Calculated properties

## BaVS3 (Pm-3m)
PBEsol results
volume: 20 Å³/atom
measured: BaVS3 (P63/mmc): volume = 21.97 Å³/atom (diffraction)

## ScHfBi (P4/nmm)
WC results
remark: without LO-TO splitting
highest zone-center phonon frequency: 210 cm-1

## chalcostibite CuSbS2, at 1.5 GPa
HSE06 results
calculated smallest direct gap: 1.795 eV
measured: CuSbS2 (Pnma) at ambient pressure: smallest direct gap = 1.45 eV (powder, diffuse reflectance)

## Mn2Fe3Pt3 (R3m), at 9 GPa
PBEsol results
remark: doubtful: the cells may be in different spin or electronic states, so their differences needn't come from the stated change
volume: 12 Å³/atom

## Co2Fe5Pd (Imm2)
PBEsol+DMFT results
largest lasting moment of a d shell in the paramagnet: 1.978 μB
largest instantaneous moment of a d shell: 2.490 μB
mass enhancement of the quasiparticles: 3.272

## Cs2CeI6 (P-3m1)
r²SCAN results
calculated band gap: 0.9 eV

## Ta2Mo4C3 (C2/m)
r²SCAN results
shortest distance from C to its first shell of neighbours: 2.109 Å
longest distance from C to its first shell of neighbours: 2.165 Å

## V5MnNi4 (P4/mmm)
r²SCAN results
remark: doubtful
density of states within about 0.2 eV of the Fermi level: 0.890 states/eV per atom
spin polarisation near the Fermi level: 6.94 %
largest spin moment on one atom: 3.199 μB

## Pd5Mn2Sb (I4/mmm)
LDA results
remark: not the ground state
net magnetic moment: 1.1 μB/atom

## Cu2SiSe2S (Cmc21)
r²SCAN results
mean electron effective mass: 0.18 m_e

## CdO (Fm-3m)
r2SCAN-L results
volume: 13 Å³/atom
measured: volume = 12.95 Å³/atom (diffraction)

## NaAg3HfS4 (P-43m)
MACE-MPA-0 (machine-learned potential) results
volume: 26 Å³/atom

## AmO2 (Fm-3m)
PBEsol results
remark: without LO-TO splitting
highest zone-center phonon frequency: 436 cm-1

## Mn5Co6Si (Immm), +4.5% biaxial strain in the (001) plane
PBEsol results
calculated band gap: 0.0 eV

## Ca2PN3 (Cmce)
r²SCAN results
remark: doubtful
hole mass (harmonic mean over directions): 1.028 m_e

## Ta2MnCuPt12 (I4/mmm), +0.5% biaxial strain in the (001) plane
PBEsol results
volume: 15 Å³/atom